{"compound": "CaB2S4", "space_group": "R-3", "method": "hybrid DFT (HSE06)", "electronic dielectric constant": 4.27, "lowest optical phonon frequency at Γ [1/cm]": 39}
{"compound": "Ga2SeS", "space_group": "P63mc", "method": "rev-vdW-DF2", "heat of formation [eV atom⁻¹]": -0.6}
{"compound": "Nb2PTe2", "space_group": "R-3m, rhombohedral", "method": "r2SCAN+rVV10", "largest principal value of the plasma frequency tensor [eV]": 4.17, "ħω_p,max − ħω_p,min [eV]": 2.91}
{"compound": "Cs2HBr3Cl2", "space_group": "C2/m, monoclinic", "method": "DFT (r2SCAN)", "net magnetization [μB per atom]": 0.0}
{"compound": "Ca2ZnWO6", "space_group": "P21/c", "system": "gap: G0W0", "method": "the Bethe-Salpeter equation (on r2SCAN's bands)", "BSE binding energy of the lowest singlet exciton [eV]": 0.935, "energy separation from S_1 to the first bright excitonic state [meV]": 264, "energy of the first non-dark singlet exciton relative to the lowest singlet [meV]": 173, "first bright exciton's total oscillator strength [per nm³]": 0.72, "f_osc (first bright exciton, optimal polarization) [per nm³]": 2.2, "E(S_1) − E(T_1) [meV]": 345.5}
{"compound": "calcium tantalum nitride CaTaN2", "space_group": "R-3m, rhombohedral", "method": "DFT (PBEsol)", "thermal pressure coefficient at 300 K (PBEsol) [MPa/K]": 5.41}
{"compound": "Heusler InMnNi2", "method": "DFT (PBE)", "net magnetization [μB per atom]": 1.1, "expt.": "saturation moment per atom = 1.143 μB (low-temperature magnetization)"}
{"compound": "Ga4Si3O8", "space_group": "P-1, triclinic", "method": "hybrid DFT (HSE06)", "calculated band gap [eV]": 1.5}
{"compound": "S3O8", "space_group": "P1", "method": "DFT (r2SCAN)", "volume per atom [Å³/atom]": 16}
{"compound": "InKCl2F2", "space_group": "Cmcm, orthorhombic", "method": "DFT (r2SCAN)", "net magnetization [μB per atom]": 0.0}
{"compound": "MoTaSe2S2", "space_group": "P-6m2, hexagonal", "method": "rev-vdW-DF2", "volumetric mass density [g/cc]": 6.94, "formation energy with respect to competing phases [meV/atom]": -3, "total density of states (TDOS) at E_F [per eV per atom]": 0.47}
{"compound": "TlHg2SbF6", "space_group": "P-31m", "method": "r2SCAN+rVV10", "volumetric mass density [g/cc]": 6.99, "formation energy with respect to competing phases [meV/atom]": 111, "atomisation energy per atom [eV atom⁻¹]": 3.09}
{"compound": "Nb3AsTeI5", "space_group": "Pm, monoclinic", "method": "r2SCAN+rVV10", "calculated smallest direct gap [eV]": 0.49}
{"compound": "cesium vanadium oxide Cs2V4O11", "space_group": "Pmm2, orthorhombic", "method": "DFT (r2SCAN)", "volumetric mass density [g/cc]": 3.64, "formation energy with respect to competing phases [meV/atom]": 4, "atomisation energy per atom [eV atom⁻¹]": 5.56}
{"compound": "sodium hexafluoroyttrate (Na3YF6)", "space_group": "Pna2_1, orthorhombic", "method": "hybrid DFT (HSE06)", "calculated band gap [eV]": 8.5}
{"compound": "VCs2OF5", "space_group": "Cm, monoclinic", "method": "DFT (r2SCAN)", "heat of formation [eV atom⁻¹]": -3.1}